First-principles data

When HfZrTi2N2 (space group Cmmm) is calculated with PET-OMat-S (machine-learned potential), the enthalpy of formation is -1.32 eV atom⁻¹.
When NiK₂As₂ (space group Cmcm) is calculated with PET-OMat-S (machine-learned potential), the enthalpy of formation is -0.39 eV atom⁻¹.
When SnSiO4 (space group Cmmm) is calculated with GGA-PBE, the enthalpy of formation is -1.99 eV atom⁻¹.
We ran GGA-PBE on Ga₂La (space group P6/mmm) and found that its enthalpy of formation is -0.70 eV atom⁻¹. As measured, it has a formation enthalpy of -207 kJ/mol (298.15 K, liquid gallium solution calorimetry).